{"formula": "Li2TlI2Br", "sg": "P-4m2", "xc": "r²SCAN+rVV10", "volume [Å^3/atom]": 31.0}
{"formula": "K3PS4", "sg": "Pnma", "xc": "r²SCAN+rVV10", "volume [Å^3/atom]": 26.3, "experimental value": "volume 26.93 Å³/atom (diffraction)"}
{"formula": "Co3FeSe4", "sg": "Cm", "xc": "r²SCAN", "volume [Å^3/atom]": 21.0}
{"formula": "Bi3Se4", "sg": "Cmmm", "xc": "r²SCAN+rVV10", "volume [Å^3/atom]": 29.9, "experimental value": "Bi3Se4 (R-3m): volume 29.67 Å³/atom (diffraction)"}
{"formula": "rhombohedral Tl4Ac3ScS8", "sg": "R-3m", "xc": "r²SCAN+rVV10", "volume [Å^3/atom]": 28.9}
{"formula": "SrHfN2", "sg": "I-42d", "xc": "r²SCAN", "volume [Å^3/atom]": 17.6}
{"formula": "Rb2SrSn2Te4", "sg": "C2/m", "xc": "r²SCAN+rVV10", "volume [Å^3/atom]": 37.8}
{"formula": "tetragonal Ba2YTi3O8", "sg": "P4/mmm", "xc": "r²SCAN+U", "volume [Å^3/atom]": 13.0}
{"formula": "monoclinic CsBSe3", "sg": "P2_1/c", "xc": "r²SCAN+rVV10", "volume [Å^3/atom]": 28.2, "experimental value": "volume 28.56 Å³/atom (diffraction)"}
{"formula": "orthorhombic Rh5Pt6Cu", "sg": "Immm", "xc": "r²SCAN", "volume [Å^3/atom]": 14.4}
{"formula": "K5BaNbAs4", "sg": "Cc", "xc": "r²SCAN+rVV10", "volume [Å^3/atom]": 34.0}
{"formula": "Zr2Ni3Pt3", "sg": "Pmmm", "xc": "r²SCAN", "volume [Å^3/atom]": 14.7}
{"formula": "La3Pd4Ge2", "sg": "C2/m", "xc": "r²SCAN", "volume [Å^3/atom]": 22.9}
{"formula": "tetragonal SrFe2C2", "sg": "I4/mmm", "xc": "r²SCAN", "volume [Å^3/atom]": 13.0}
{"formula": "MgTiPtZn", "sg": "F-43m", "xc": "r²SCAN", "volume [Å^3/atom]": 15.2}
{"formula": "triclinic C10H21NO7Zn", "sg": "P-1", "xc": "r²SCAN+rVV10", "volume [Å^3/atom]": 7.9}
{"formula": "monoclinic Sc3NiPd", "sg": "P2_1/m", "xc": "r²SCAN", "volume [Å^3/atom]": 19.0}
{"formula": "trigonal Rb3As5O9", "sg": "P31m", "xc": "r²SCAN", "volume [Å^3/atom]": 20.8}
{"formula": "triclinic C12H9Cl4NO", "sg": "P-1", "xc": "r²SCAN+rVV10", "volume [Å^3/atom]": 11.8}
{"formula": "C11H8Br2", "sg": "P21", "xc": "r²SCAN+rVV10", "volume [Å^3/atom]": 11.8, "experimental value": "volume 12.37 Å³/atom (150 K, diffraction)"}
{"formula": "hexagonal ThIrAl", "sg": "P-62m", "xc": "r²SCAN", "volume [Å^3/atom]": 20.6}
{"formula": "monoclinic C6H3F3", "sg": "C2/c", "xc": "r²SCAN+rVV10", "volume [Å^3/atom]": 10.5, "experimental value": "volume 11.65 Å³/atom (233 K, diffraction)"}
{"formula": "tetragonal CaCu8As4", "sg": "I4/m", "xc": "r²SCAN", "volume [Å^3/atom]": 15.6}
{"formula": "hexagonal SrZrNi2As2", "sg": "P6_3/mmc", "xc": "r²SCAN", "volume [Å^3/atom]": 18.5}
{"formula": "monoclinic Y3Pd2Al4", "sg": "C2/m", "xc": "r²SCAN", "volume [Å^3/atom]": 20.8}
{"formula": "triclinic C4H14Br4N2Pb", "sg": "P-1", "xc": "r²SCAN+rVV10", "volume [Å^3/atom]": 12.9, "experimental value": "volume 13.11 Å³/atom (173 K, diffraction)"}
{"formula": "cubic ZrNiCu4", "sg": "F-43m", "xc": "r²SCAN", "volume [Å^3/atom]": 13.0}
{"formula": "Cs2SbF5", "sg": "Cmcm", "xc": "r²SCAN", "volume [Å^3/atom]": 21.3}
{"formula": "trigonal Ta3MoGa2C2", "sg": "P3m1", "xc": "r²SCAN", "volume [Å^3/atom]": 13.9}
{"formula": "orthorhombic Mn3Pd7Cu2", "sg": "Fmmm", "xc": "r²SCAN", "volume [Å^3/atom]": 14.4}
{"formula": "orthorhombic MoCoAs", "sg": "Pnma", "xc": "r²SCAN", "volume [Å^3/atom]": 13.3}
{"formula": "orthorhombic Pb2AlSnS5", "sg": "Cmc2_1", "xc": "r²SCAN", "volume [Å^3/atom]": 23.6}